Simulation summary

* orthorhombic CrGe2Se3 in Immm: PET-OMat-S (machine-learned potential) formation energy per atom -0.20 eV per atom
* (0001)-oriented hexagonal MoSi2 surface, 6.6 Å slab: revPBE work function Φ 4.05 eV [experimental value: MoSi2 (I4/mmm): work function = 4.73 eV]
* cubic cesium chloride (CsCl) in Pm-3m, (110) surface plane, 16.8 Å slab: LDA average nearest-neighbor distance ⟨d_NN⟩ 3.416 Å, film thickness (nucleus to nucleus) 14.00 Å, closest atom–atom distance 3.400 Å
* rhombohedral scandium indium gallium oxide (Sc2InGaO6) in R3, Al at the Ga position (Al_Ga), substitution level 1/4: GGA-PBE (remark: doubtful: it includes the strain energy of another functional's geometry) substitution energy E_sub -2.85 eV
* orthorhombic zirconium titanium nitride (ZrTi2N3) in Immm, (001) surface plane, 9.2 Å slab: r²SCAN work function Φ 3.23 eV
* orthorhombic potassium palladium arsenide (K2PdAs2) in Cmcm: r²SCAN bulk elastic modulus 23 GPa
* KRbAgAlF6 in F-43m: GGA-PBEsol (remark: doubtful) m_h* (harmonic average over directions) 5.452 m0
* corundum-type Ti2O3 in R-3c: GGA-PBEsol formation energy per atom -3.04 eV per atom [experimental value: formation enthalpy = -1521.6 kJ/mol (298 K)]
* trigonal platinum telluride (PtTe2) in P-3m1, (10-10) surface plane, 7.0 Å slab: r2SCAN+SOC work function Φ 4.90 eV [experimental value: PtTe2 (1T, P-3m1): work function = 4.65 eV (single crystal, (001) face, ultraviolet photoelectron spectroscopy)]
* (11-20)-oriented rhombohedral intermetallic MgTiNi2Bi2 surface in R3m, 8.6 Å slab: GGA-PBEsol surface formation energy 1.20 J/m^2
* (11-20)-oriented hexagonal KCaCO3F surface in P-6m2, 5.2 Å slab: GGA-PBE valence band maximum below the vacuum level 5.59 eV
* Hf2Ti2CN3 in R3m, neutral Hf vacancy (next to 6 N), 32-atom cell, from the pure elements: LDA (remark: doubtful: it includes the strain energy of another functional's geometry) energy of formation 4.16 eV
* GaAl2As2P in Cm, (010) surface, 8.0 Å film: GGA-PBE computed direct band gap 1.433 eV
* orthorhombic BaCl2 in Pnma, neutral Cl vacancy (3-fold site), 24-atom cell: r²SCAN mean radial displacement of the defect's first coordination shell (positive outward) 0.010 Å, maximum host-atom displacement 0.044 Å
* wurtzite CdTe in P63mc, neutral Cd-on-Te antisite, 36-atom cell: HSE computed occupied-unoccupied gap 0.133 eV
* trigonal Cu6In3ScGa2O12 in P-31m: GGA-PBE (remark: doubtful: it includes the strain energy of another functional's geometry) formation energy per atom -1.34 eV per atom
* 2H-WTe2 in P6_3/mmc, atomically thin sheet, 3-layer slab: LDA valence band maximum below the vacuum level 4.84 eV
* trigonal intermetallic ThIrGa in P31m, neutral Th-site vacancy (V_Th), pure-element reservoirs, 27-atom supercell: rVV10 (remark: doubtful: it includes the strain energy of another functional's geometry) energy of formation 3.55 eV
* Hf2ZrC2N in P3m1, Sn substituting for Hf (next to 6 C), under +2.4% of biaxial strain in the (0001) plane, 25% Sn: LAK mean density of states in a window of roughly ±0.4 eV centred on E_F 0.210 states/eV per atom
* In2PAs in P-4m2, neutral In interstitial, 32-atom cell, from the pure elements: GGA-PBEsol (remark: doubtful: it includes the strain energy of another functional's geometry) energy of formation 2.29 eV
* hexagonal BN in P-6m2, atomically thin sheet, 2-layer slab: non-SCC DFTB+LJ (tight binding) computed E_g 3.93 eV [experimental value: BN (P-6m2): optical gap = 5.83 eV (film, 1 layer, UV-vis absorption)]
* Ag4Al3GaSe4Te4 in C2: PET-OMat-S+D3(BJ) (machine-learned potential) G_Hill 13.44 GPa, polycrystalline Young's modulus (Hill) 37.01 GPa, maximum phonon frequency at Γ (simulation cell) 354.5 cm^-1, mixing energy relative to AgAlSeTe and AgGaSeTe in the I212121 structure 0.159 meV per atom
* hexagonal hafnium molybdenum nitride (HfMoN2) in P-6m2, (11-20) surface plane, 5.4 Å slab: GGA-PBEsol mean density of states in a window of roughly ±0.2 eV centred on E_F 0.238 states/eV per atom
* TiMo in Cmmm, (010) surface, 4.6 Å film: GGA-PBEsol surface formation energy 2.48 J/m^2